DFT results

Formula	Symmetry	Case	Method	Remark	Result	measured
trigonal Co2Fe3Pt	P-3m1	-	EAM (force field)	-	elastic constant C44 69.03 GPa; Poisson's ratio (Hill average) 0.343; longitudinal speed of sound in a polycrystal 5.383 km/s; transverse speed of sound in a polycrystal 2.633 km/s; elastic Debye temperature 390.4 K	-
bcc Cs	-	-	LDA	-	elastic constant C44 1.75 GPa; Poisson's ratio (Hill average) 0.332	C44 = 1.48 GPa (bcc, single crystal, 78 K), Poisson's ratio = 0.295
trigonal Al2AsBSb2	P3m1	-	SevenNet-l3i5 (machine-learned potential)	-	elastic constant C44 19.19 GPa	-
Co6PtNi	P4/mmm	-	EAM (force field)	-	elastic constant C44 96.02 GPa; Poisson's ratio (Hill average) 0.352; longitudinal speed of sound in a polycrystal 4.861 km/s; transverse speed of sound in a polycrystal 2.322 km/s; elastic Debye temperature 344.9 K	-
trigonal Al4S2SeTe	P3m1	in the Ga4TeSeS2 lattice	MACE-MPA-0+D3(BJ) (machine-learned potential)	-	elastic constant C44 12.79 GPa	-
NbAs	I41md	on the lattice of NbP	LDA	-	elastic constant C44 89.21 GPa; Poisson's ratio (Hill average) 0.323; longitudinal speed of sound in a polycrystal 6.885 km/s; transverse speed of sound in a polycrystal 3.520 km/s; elastic Debye temperature 472.8 K	unstrained NbAs (Weyl semimetal phase, I41md): Debye temperature = 450 K (single crystal, calorimetric, thermal relaxation calorimetry)
tetragonal Hf4N5Nb	I4/mmm	-	PET-MAD-S 1.6 (machine-learned potential)	-	elastic constant C44 55.39 GPa; Poisson's ratio (Hill average) 0.301; longitudinal speed of sound in a polycrystal 5.424 km/s; transverse speed of sound in a polycrystal 2.892 km/s; elastic Debye temperature 426.2 K	-
rhombohedral N4Nb2TaTi	R3m	-	PET-MAD-S 1.6 (machine-learned potential)	-	elastic constant C44 156.2 GPa; Poisson's ratio (Hill average) 0.317; longitudinal speed of sound in a polycrystal 6.441 km/s; transverse speed of sound in a polycrystal 3.336 km/s; elastic Debye temperature 507.5 K	-
tetragonal FeO6Pb2Ta	P4/mmm	-	PET-OMat-S (machine-learned potential)	-	elastic constant C44 64.90 GPa; Poisson's ratio (Hill average) 0.289; longitudinal speed of sound in a polycrystal 5.305 km/s; transverse speed of sound in a polycrystal 2.892 km/s; elastic Debye temperature 406.3 K	-
orthorhombic BaO6SrZr2	Pmm2	-	rigid-ion Morse (force field)	doubtful	elastic constant C44 75.58 GPa; Poisson's ratio (Hill average) 0.263; longitudinal speed of sound in a polycrystal 7.429 km/s; transverse speed of sound in a polycrystal 4.212 km/s; elastic Debye temperature 570.8 K	-
face-centered cubic Pt	-	-	LDA	-	elastic constant C44 80.47 GPa	C44 = 76.5 GPa (single crystal, 300 K)
B2 MgSc	Pm-3m	-	PBEsol	-	elastic constant C44 56.13 GPa; Drude plasma energy (mean over directions) 4.287 eV; resistivity times mean free path, ρλ (mean over directions) 9.943 10⁻¹⁶ Ω m²; Poisson's ratio (Hill average) 0.262	-
TaNiSi4	R-3m	-	MACE-MPA-0 (machine-learned potential)	-	elastic constant C44 94.36 GPa	-
tetragonal CoCuLi2O4	I-4m2	-	PET-OMat-S (machine-learned potential)	-	elastic constant C44 82.19 GPa; Poisson's ratio (Hill average) 0.234; longitudinal speed of sound in a polycrystal 6.649 km/s; transverse speed of sound in a polycrystal 3.919 km/s; elastic Debye temperature 630.1 K	-
tetragonal BrClTl2	P4/mmm	-	SevenNet-0 (machine-learned potential)	-	elastic constant C44 4.01 GPa	-
rhombohedral AlGa2InS6	R3	-	MACE-MPA-0 (machine-learned potential)	-	elastic constant C44 16.36 GPa; Poisson's ratio (Hill average) 0.375; longitudinal speed of sound in a polycrystal 5.260 km/s; transverse speed of sound in a polycrystal 2.350 km/s; elastic Debye temperature 293.8 K	-
rhombohedral Li2Rh4ScTa	R-3m	-	MACE-MPA-0 (machine-learned potential)	-	elastic constant C44 49.44 GPa	-
tetragonal Ca2O6TiZr	P4/mmm	-	MACE-MPA-0 (machine-learned potential)	-	elastic constant C44 68.03 GPa	-
trigonal PbSi5	P3m1	-	PET-OMat-S (machine-learned potential)	-	elastic constant C44 29.57 GPa; Poisson's ratio (Hill average) 0.272; longitudinal speed of sound in a polycrystal 5.257 km/s; transverse speed of sound in a polycrystal 2.942 km/s; elastic Debye temperature 341.1 K	-
Bi3SbSe6	R3m	-	PET-MAD-S 1.6+D3(BJ) (machine-learned potential)	-	elastic constant C44 20.68 GPa; Poisson's ratio (Hill average) 0.263	-
face-centered cubic Pd	-	-	PBEsol	-	elastic constant C44 75.96 GPa	C44 = 71.2 GPa (0 K, adiabatic)
tetragonal Al3As2Sb	I-4m2	-	SevenNet-0 (machine-learned potential)	-	elastic constant C44 30.53 GPa; Poisson's ratio (Hill average) 0.319; Vickers hardness (empirical estimate) 3.750 GPa; longitudinal speed of sound in a polycrystal 4.935 km/s; transverse speed of sound in a polycrystal 2.546 km/s; elastic Debye temperature 288.5 K	-
HgMg2SeTe2	I-4m2	on the lattice of HgCd2SeTe2	PET-OMAD-S (machine-learned potential)	-	elastic constant C44 16.05 GPa; Poisson's ratio (Hill average) 0.352; longitudinal speed of sound in a polycrystal 3.150 km/s; transverse speed of sound in a polycrystal 1.504 km/s; elastic Debye temperature 158.2 K	-
NaLiTa2O6	R3	-	MACE-MPA-0 (machine-learned potential)	-	elastic constant C44 19.72 GPa; Poisson's ratio (Hill average) 0.281; longitudinal speed of sound in a polycrystal 4.298 km/s; transverse speed of sound in a polycrystal 2.372 km/s; elastic Debye temperature 338.8 K	-
trigonal SSeTe2Zn4	P3m1	-	Stillinger-Weber (force field)	-	elastic constant C44 27.25 GPa; Poisson's ratio (Hill average) 0.325; longitudinal speed of sound in a polycrystal 5.009 km/s; transverse speed of sound in a polycrystal 2.553 km/s; elastic Debye temperature 291.6 K	-
rhombohedral MnS	R-3m	-	PBE	-	elastic constant C44 41.13 GPa; largest spin moment on one atom 4.145 μB; Poisson's ratio (Hill average) 0.273; longitudinal speed of sound in a polycrystal 5.586 km/s; transverse speed of sound in a polycrystal 3.121 km/s; elastic Debye temperature 403.2 K	MnS (NaCl type, Fm-3m): Debye temperature = 419 K (from elastic constants); MnS (α, Fm-3m): ordered moment = 5 μB (for Mn, low temperature, neutron diffraction)
VWCO	R3m	-	PET-OMAD-S (machine-learned potential)	-	elastic constant C44 45.51 GPa; Poisson's ratio (Hill average) 0.416; longitudinal speed of sound in a polycrystal 4.815 km/s; transverse speed of sound in a polycrystal 1.829 km/s; elastic Debye temperature 287.2 K	-
B4AlNSb4	R3m	-	PBEsol	-	elastic constant C44 55.22 GPa; Poisson's ratio (Hill average) 0.229; longitudinal speed of sound in a polycrystal 5.949 km/s; transverse speed of sound in a polycrystal 3.526 km/s; elastic Debye temperature 455.0 K	-
trigonal C2Ge2Pb3Sn	P3m1	-	PET-OMat-S (machine-learned potential)	-	elastic constant C44 25.89 GPa	-
hexagonal Be2Ga2TaV	P-6m2	-	MACE-MPA-0 (machine-learned potential)	-	elastic constant C44 141.7 GPa; Poisson's ratio (Hill average) 0.237; longitudinal speed of sound in a polycrystal 5.898 km/s; transverse speed of sound in a polycrystal 3.464 km/s; elastic Debye temperature 489.6 K	-
hexagonal CCd2P2Sc2	P-6m2	-	PET-OMAD-S (machine-learned potential)	-	elastic constant C44 40.60 GPa	-
tetragonal GeO4Si	I-4	-	MACE-MPA-0+D3(BJ) (machine-learned potential)	-	elastic constant C44 21.75 GPa; Poisson's ratio (Hill average) 0.159; longitudinal speed of sound in a polycrystal 4.402 km/s; transverse speed of sound in a polycrystal 2.802 km/s; elastic Debye temperature 368.5 K	-